| formula | symmetry | system | theory | remark | result | experiment |
|---|---|---|---|---|---|---|
| ilmenite CdTiO3 | R-3 | - | LDA | - | atomic volume 11.4 Å³/atom | volume 11.85 Å³/atom (diffraction) |
| HfMn₃Li₈ | P3m1, trigonal | - | r²SCAN | not the ground state | N(E) within ~0.4 eV of EF 0.606 states/eV per atom; spin polarization P close to the Fermi level -32.78 %; largest single-site spin moment (m_max) 4.354 μB | - |
| Ba₂UMnO₆ | Fm3̄m, cubic | - | PET-OMat-S (machine-learned potential) | doubtful: the cell is unstable against strain in DFT | K0 99 GPa | - |
| Sn₃GeTe₄ | P2/c, monoclinic | +1.5% axial strain in the [001] direction | PBEsol | - | atomic volume 29.7 Å³/atom | - |
| TaPt₂ | Fd3̄m, cubic | - | HSEsol | - | N(E) within ~0.2 eV of EF 0.789 states/eV per atom | - |
| Y₃Li₄Ge₄ | Immm, orthorhombic | - | MS-PBEl | - | N(E) within ~0.4 eV of EF 0.237 states/eV per atom | - |
| Al₅P₃As₂ | C2, monoclinic | - | PBEsol | doubtful | CBM effective mass 0.31 m0 | - |
| CO₂ | P4₂/mnm, tetragonal | - | LDA | - | atomic volume 12.0 Å³/atom | CO2 (Pa-3): volume 14.82 Å³/atom (150 K, diffraction) |
| Lu₂SSe₂ | Immm, orthorhombic | +2% axial strain in the [001] direction | r²SCAN | - | atomic volume 26.4 Å³/atom | - |
| HfZrO4 | P4/nmm | - | TPSSh | - | theoretical minimum direct band gap 4.525 eV | - |
| Cu₂ZnO₄ | Fd3̄m, cubic | - | LDA | - | magnetization M 0.00 μ_B/atom | - |
| Mg₂Hg₂S₃Te | Pmmm, orthorhombic | - | r²SCAN | - | atomic volume 21.8 Å³/atom | - |
| W₅V₃ | Cmmm, orthorhombic | - | r²SCAN | - | refractive index at 193 nm 1.204 | - |
| Ag₂B₂S₃Se | P1, triclinic | P1 atomic arrangement with 40% mixed pairs | optB88-vdW | doubtful: it includes the strain energy of another functional's geometry | energy per atom referenced to the C2-ordered phase with 46% unlike pairs 3.939 meV atom⁻¹ | - |
| GaInS2 | R-3m | - | r²SCAN | - | elastic stiffness coefficient c44 16.34 GPa; VRH Poisson's ratio 0.336; speed of sound (longitudinal, polycrystalline) 4.236 km s⁻¹; S-wave velocity of the polycrystalline material 2.107 km s⁻¹; Debye temperature from elastic constants 255.4 K | - |
| MgZr₃N | Pm3̄m, cubic | - | vdW-DF-cx | - | theoretical electronic band gap 0.00 eV | - |
| NbWTa2Te8 | Pmm2 | - | r2SCAN+rVV10 | - | N(E) within ~0.4 eV of EF 0.555 states/eV per atom | - |
| C₈H₁₀BrNO | P1̄, triclinic | - | r2SCAN+D3(BJ) | doubtful | directionally averaged hole effective mass (harmonic mean) 5.775 m0 | - |
| VMo8 | I4/mmm | - | PBEsol | - | N(E) within ~0.2 eV of EF 0.559 states/eV per atom | - |
| BaCr₄InO₇ | F4̄3m, cubic | - | MACE-MPA-0 (machine-learned potential) | without LO-TO splitting | top zone-centre optical mode 509 1/cm | - |
| Mn3PtN | P-4m2 | - | PBEsol+SOC | - | magnetization M 0.00 μ_B/atom | - |
| Cd₅Hg₂Se₇ | R3m, rhombohedral | - | Stillinger-Weber (force field) | without LO-TO splitting | top zone-centre optical mode 258 1/cm | - |
| Ti₂MoC₂ | P6̄m2, hexagonal | - | PBEsol | - | formation energy -0.54 eV/atom | - |
| Hg₈SeTe₇ | Fmm2, orthorhombic | - | CAM-B3LYP | doubtful: the run may have ended in a false, metastable or unconverged electronic or spin state | theoretical minimum direct band gap 0.699 eV | - |
| Mg₆Co₄ZnCdSi₄ | Cm, monoclinic | - | SevenNet-l3i5 (machine-learned potential) | without LO-TO splitting | top zone-centre optical mode 330 1/cm | - |
| C6Br6 | P21/c | -1.5% biaxial strain in the (100) plane | r2SCAN+D3(BJ)-ATM+SOC | - | theoretical minimum direct band gap 2.799 eV | - |
| VFeIrNi | Pmmm, orthorhombic | - | MACE-MPA-0 (machine-learned potential) | - | atomic volume 12.4 Å³/atom | - |
| LaCoGeN | P4/nmm, tetragonal | - | r²SCAN | - | N(E) within ~0.2 eV of EF 0.454 states/eV per atom | - |
| CuO | P63mc | - | r²SCAN | - | theoretical electronic band gap 0.00 eV | - |
| CaLaAl₄ | F4̄3m, cubic | - | r²SCAN | - | formation energy -0.44 eV/atom | - |
| orthorhombic AgCNS | Pnnm | +2% uniaxial strain along [001], other dimensions held | HSE06 | - | theoretical minimum direct band gap 3.574 eV | - |
| KAgO₂ | C2/m, monoclinic | - | HSE06 | - | theoretical minimum direct band gap 3.041 eV; relative total energy (Pmmm phase taken as zero) -0.140 meV atom⁻¹ | - |